First-principles data

compound & symmetry & system & functional & remark & result & experiment \\
\hline
(11-20)-oriented ordered Sc0.5Al0.5N surface & P3m1, no. 156 & 5.0 Å thick layer & DFT (r2SCAN) & - & electron affinity 2.27 eV & - \\
Al5 As2 In1 P4 & P1, no. 1 & - & MACE-MPA-0+D3(BJ) (machine-learned potential) & - & K_0 94 GPa & - \\
(100)-oriented FeB-type titanium monosilicide surface & - & 9.7 Å thick layer & DFT (PBEsol) & - & average nearest-neighbour interatomic distance 2.442 Å; z_max − z_min of the slab's atomic positions 8.072 Å; shortest interatomic distance 2.368 Å & - \\
aluminium sulphide & R-3c, no. 167 & - & PET-OMat-S (machine-learned potential) & - & formation energy from the elements -1.02 eV atom⁻¹ & Al2S3 (P61): formation enthalpy -724 kJ/mol (single crystal, 298 K) \\
(11-20)-oriented C1 Ge2 Si1 surface & R3m, no. 160 & 5.3 Å thick layer & DFT-LDA & - & surface energy σ 0.90 J/m² & - \\
Sc4AlInN6 & Cm & - & vdW-DF-cx & - & atomic volume 11.1 Å3/atom & - \\
MoSi2C3 & P3m1 & neutral C vacancy (site 5 of 6), 48-atom cell & DFT (r2SCAN) & - & electronic DOS in a window of about ±0.4 eV centered on the Fermi energy 0.246 states/eV per atom & - \\
Ge4 Nb1 Si2 Ta2 & - & thin (001)-oriented layer, around 13 Å in thickness, indices relative to the ordered structure's axes, outermost Ge exchanged for C & DFT (PBEsol) & - & average nearest-neighbour interatomic distance 2.156 Å; thickness between the outermost atoms 10.43 Å; nearest-neighbour distance from a substitution site to the rest of the slab 2.016 Å & - \\
(001)-oriented Si6 Ta2 W1 surface & C222, no. 21 & 19.6 Å thick layer & DFT (PBEsol) & - & surface energy σ 2.47 J/m² & - \\
4H-cadmium(II) iodide & - & two-dimensional structure, thickness of 2 layers & HSE06@PBE & - & theoretical minimum direct band gap 3.401 eV & CdI2 (P63mc): smallest direct gap 3.8 eV (at an unstated temperature, by optical reflectivity, on a single crystal) \\
diamond cubic silicon & Fd-3m, no. 227 & Cu_i^{×}, 32-atom supercell, referenced to the pure elements & PET-OMat-S (machine-learned potential) & - & defect formation enthalpy ΔH_f 1.61 eV & - \\
ordered InP0.8Sb0.2 & Cm, no. 8 & - & DFT (PBE) & - & unit-cell parameter a 7.447 Å; lattice constant b 4.299 Å; c-axis lattice parameter 17.82 Å & - \\
barium disilicide & P6/mmm, no. 191 & - & PW91 & - & electronic DOS in a window of about ±0.2 eV centered on the Fermi energy 0.582 states/eV per atom & - \\
Ir2 Ni1 Si6 & C2/m, no. 12 & V_Ni^{×}, 36-atom supercell, referenced to the pure elements & DFT (r2SCAN) & doubtful: it includes the strain energy of another functional's geometry & defect formation enthalpy ΔH_f 2.76 eV & - \\
Zn2InAl3O8 & Cm & neutral Zn interstitial, 28-atom cell, from the pure elements & DFT (PBE) & - & defect formation enthalpy ΔH_f 4.55 eV & - \\
ordered ZrSi0.5Ge0.5 & Pmn21, no. 31 & Ga_Si, doped with 25% gallium & DFT (r2SCAN) & - & electronic DOS in a window of about ±0.4 eV centered on the Fermi energy 0.327 states/eV per atom & - \\
platinum ditelluride & C2/m, no. 12 & - & DFT-LDA & - & atomic volume 24.2 Å3/atom & PtTe2 (P-3m1): volume 24.43 Å³/atom (diffraction) \\
(11-20)-oriented Al2 Ca1 Pb1 Si1 surface & P3m1, no. 156 & 6.5 Å thick layer & revPBE & - & electron affinity 3.49 eV & - \\
Na3PS4 & I-43m & - & PBE+D3 & - & theoretical band-gap energy 2.22 eV & Na3PS4 (P-421c): band gap 4.05 eV (powder, UV-vis diffuse reflectance) \\
baddeleyite (zirconium oxide) & - & (010)-oriented surface, 5.2 Å thick layer & PBE0@PBE & - & valence band maximum below the vacuum level 5.29 eV & - \\
(010)-oriented Pd5 Pt1 Si3 surface & Amm2, no. 38 & 16.7 Å thick layer & DFT (PBEsol) & - & electronic DOS in a window of about ±0.2 eV centered on the Fermi energy 0.221 states/eV per atom & - \\
Al2 In1 N6 Y3 & P3m1, no. 156 & - & DFT (PBEsol) & - & atomic volume 14.9 Å3/atom & - \\
ordered Na0.5Li0.5Ta0.5Nb0.5O3 & R3, no. 146 & - & DFT (PBEsol) & - & K_0 109 GPa & - \\
fcc elemental silver & - & - & r2SCAN+D3(BJ) & - & theoretical band-gap energy 0.00 eV & band gap 0 eV (a metal, no gap) \\